DFT results

## alpha-Cu3V2O8 (P-1), Ag substituting for Cu (5-fold site), 1 in 6
PBEsol0 results
remark: doubtful
computed maximum bandgap in the neighbourhood of the Fermi energy: 2.617 eV
experiment: undoped Cu3V2O8 (P-1): band gap = 2.18 eV (powder, diffuse reflectance)

## ordered AlP0.375As0.5Sb0.125 (Pm), point defect Al_Sb[0], supercell of 64 atoms
r2SCAN meta-GGA results
computed maximum bandgap in the neighbourhood of the Fermi energy: 0.854 eV
computed E_LUMO − E_HOMO: 0.854 eV

## Ag2In2S6Si (Cc), point defect Ga_Si, 1 of 4 replaced
r2SCAN+D3(BJ)-ATM results
computed maximum bandgap in the neighbourhood of the Fermi energy: 1.374 eV
computed E_LUMO − E_HOMO: 0.000 eV
experiment: undoped Ag2In2S6Si (monoclinic, Cc): band gap = 2.41 eV

## Ba2LaO6Ru (R-3), point defect F_O, 1 of 18 replaced
HSE06 hybrid DFT results
remark: not the ground state; doubtful
computed maximum bandgap in the neighbourhood of the Fermi energy: 0.660 eV

## ordered Ga0.5Al0.5Sb (P-4m2), point defect Sn_Ga (site 1 of 2), 1 of 6 replaced
DFT (PBEsol) results
computed maximum bandgap in the neighbourhood of the Fermi energy: 0.361 eV
computed E_LUMO − E_HOMO: 0.000 eV

## chalcopyrite copper gallium sulfide, point defect Ge_S, 1 of 16 replaced
HSE06 hybrid DFT results
computed maximum bandgap in the neighbourhood of the Fermi energy: 0.706 eV
computed E_LUMO − E_HOMO: 0.000 eV
experiment: undoped CuGaS2 (I-42d): band gap = 2.47 eV (295 K, E0(A) transition)

## GeSi2 (P2/m), point defect Sn_Si (next to 2 Ge and 2 Si), 1 of 16 replaced
HSE06 hybrid DFT results
computed maximum bandgap in the neighbourhood of the Fermi energy: 0.976 eV
computed E_LUMO − E_HOMO: 0.976 eV

## Cd5MgS4Te2 (P3m1), point defect v_S[0] (site 2 of 4), supercell of 36 atoms
M06-SX results
computed maximum bandgap in the neighbourhood of the Fermi energy: 1.162 eV
computed E_LUMO − E_HOMO: 1.162 eV